Simulation summary

Zr6GeBi2 (P-6)
functional: r²SCAN
density of states within about 0.4 eV of the Fermi level: 0.636 states/eV per atom

GaVO4 (I-4, tetragonal)
functional: r²SCAN
formation energy: -2.32 eV per atom

Au3InBiSb (Cmmm), 1 + 1 superlattice
functional: PBEsol+D3(BJ)
density of states within about 0.4 eV of the Fermi level: 0.462 states/eV per atom

KNbO3 (Pm-3m)
functional: SevenNet-0 (machine-learned potential)
volume: 13.4 Å³ per atom
observed: KNbO3 (P4mm): volume 12.98 Å³/atom (diffraction)

KNaNb2O6 (Pmma, orthorhombic), superlattice with 2/2 periodicity
functional: HSE
volume: 12.4 Å³ per atom

Zr4RhAg (Cmmm)
functional: r²SCAN
formation energy: -0.34 eV per atom

Fe3CuBi2Sb2Te4 (P1, triclinic), superlattice with 2/2 periodicity
functional: SevenNet-0 (machine-learned potential)
remark: not the ground state; doubtful: it relaxed to a cell whose proportions differ from the given one's by over 8%
volume: 31.4 Å³ per atom

Cr6SnGe (P-6m2), 1 + 1 superlattice
functional: PET-OMat-S (machine-learned potential)
formation energy: 0.19 eV per atom

Mn2SSe2, atomically thin sheet, bilayer, parallel stacking, Se over Se
functional: rVV10
net magnetic moment: 1.55 μB per atom

FeCoNiPt (Pmm2), 1 + 1 superlattice
functional: PET-OMat-S (machine-learned potential)
shear modulus (Hill average): 94.16 GPa
Young's modulus (Hill average): 230.4 GPa
highest zone-centre vibration of the computed cell: 245.2 cm⁻¹
Poisson's ratio (Hill average): 0.224
longitudinal speed of sound in a polycrystal: 4.627 km/s
transverse speed of sound in a polycrystal: 2.760 km/s

Y2SnGe (Amm2, orthorhombic), superlattice with 3/3 periodicity
functional: MACE-MPA-0 (machine-learned potential)
volume: 25.4 Å³ per atom

Am2O2BrCl (P21/m), 2 + 2 superlattice
functional: GGA-PBEsol
density: 9.676 g/cm³
mean distance to the nearest neighbour: 2.545 Å
lattice constant a: 6.974 Å
lattice constant b: 3.945 Å
lattice constant c: 7.903 Å
β of the conventional cell: 90.26 °

CoPdSi2 (P21/m), 1 + 1 superlattice
functional: HSE
density of states within about 0.4 eV of the Fermi level: 0.154 states/eV per atom

NbPd4 (I4/m)
functional: r²SCAN
density of states within about 0.4 eV of the Fermi level: 0.728 states/eV per atom

WO3 (P63, hexagonal)
functional: HSE
remark: doubtful: two programs disagree under PBEsol
mean distance to the nearest neighbour: 1.798 Å
mean distance from W to its 3 nearest neighbours: 1.798 Å

Sc2Zr3Ti3P4 (Pmn21, orthorhombic), superlattice with 2/2 periodicity
functional: DFT-LDA
remark: doubtful: it includes the strain energy of another functional's geometry
formation energy: -1.15 eV per atom